- TiSnS4 (Imma, No. 74), at 1 GPa: PBEsol atomic volume 20.7 A^3/atom
- sphalerite-type cadmium selenide: PET-MAD-S 1.6 (machine-learned potential) atomic volume 28.9 A^3/atom [observed: CdSe (P63mc): volume = 28.05 Å³/atom (diffraction)]
- Mo4Se5Te3 (Pm), -1% biaxial strain in the (001) plane: PBE+D3(BJ) atomic volume 21.2 A^3/atom
- MoGe2C3 (P63mc): PET-OMat-S (machine-learned potential) atomic volume 12.5 A^3/atom